Simulation summary

Formula; Symmetry; Case; Method; Remark; Bulk modulus B [GPa]; observed
hexagonal Al2CuTi; P-6m2; -; PET-MAD-S 1.6 (machine-learned potential); -; 100; -
SnSi; F-43m; -; PET-OMAD-S (machine-learned potential); -; 56; -
B2 CuSc; Pm-3m; -; PET-OMAD-S (machine-learned potential); -; 90; -
cubic Al4PN3; P-43m; -; DFT (PBEsol); -; 155; -
NbMo; Pm-3m; -; DFT-LDA; -; 244; -
defect chalcopyrite Ga2HgSe4; -; -; DFT (PBEsol); -; 37; bulk modulus 39 GPa (powder, high-pressure XRD to 13.2 GPa in methanol-ethanol)
rhombohedral ZnBeSeTe; R3m; biaxially strained by -2% in the (0001) plane; DFT (PBEsol); -; 71; -
antifluorite Rb2Se; Fm-3m; at 2 GPa; DFT (PBEsol); -; 24; -
tetragonal ZrAlCSi; P4/mmm; -; MACE-MPA-0 (machine-learned potential); -; 113; -
cubic ZnSe; -; at a pressure of 1 GPa; DFT (PBE); -; 61; ZnSe (zincblende, F-43m) at ambient pressure: bulk modulus 62.4 GPa
rock-salt TiC; -; -; DFT (PBE); -; 250; bulk modulus 242.2 GPa (rock-salt)
rhombohedral ZnBa; R-3m; -; DFT (PBEsol); -; 24; -
tetragonal AlCuAgNb; P4mm; -; SevenNet-0 (machine-learned potential); doubtful: it relaxed to a cell whose proportions differ from the given one's by over 8%; 150; -
cubic Cu3Li; Pm-3m; -; PET-OMAD-S (machine-learned potential); -; 105; -
hexagonal NbP; P-6m2; -; DFT (PBEsol); -; 200; NbP (I41md): bulk modulus 207 GPa (synchrotron XRD in a diamond anvil cell)
orthorhombic SiS2; Ibam; -2.4% biaxial strain in the (100) plane; PBE+D3(BJ); -; 20; -
tetragonal Ti2CuRh; P4/mmm; -; DFT (PBEsol); -; 176; -
tetragonal RhPd; P4/mmm; -; DFT (PBEsol); -; 249; Rh0.5Pd0.5 (fcc solid solution, Fm-3m): bulk modulus 223 GPa (300 K, synchrotron XRD in diamond anvil cell)
hexagonal CuIr3; P-6m2; -; DFT (PBEsol); -; 315; -
trigonal HfSiC2; P3m1; -; DFT (PBEsol); -; 172; -
tetragonal Ru2CaGe2; I4/mmm; -; PET-OMAD-S (machine-learned potential); -; 109; -
cubic ordered Nb0.5Ta0.5; Pm-3m; -; DFT-LDA; -; 204; -
Ti3SiRu4; Im-3m; -; PET-OMAD-S (machine-learned potential); -; 225; -
TiSi2C3; I-4m2; +3% biaxial strain in the (001) plane; DFT (PBEsol); -; 175; -
trigonal ordered Ga0.5Al0.5N; P3m1; -; DFT (PBEsol); -; 196; -
trigonal AlCaSiH; P3m1; -; PET-OMAD-S (machine-learned potential); -; 55; -
rhombohedral YLiS2; R-3m; -; DFT (PBEsol); -; 53; -
MgCdS2; R3m; -; DFT (PBEsol); -; 60; -
rock-salt CdTe; Fm-3m; -; DFT (PBEsol); -; 57; bulk modulus 68.7 GPa (6-coordinate, high-pressure phase)
trigonal WZrN; P3m1; -; DFT (PBEsol); -; 247; -
rhombohedral InNaSe2; R-3m; -; DFT (PBE); -; 38; -
chalcopyrite GaCuTe2; I-42d; -; DFT (PBEsol); -; 56; bulk modulus 51.5 GPa (from speeds of sound)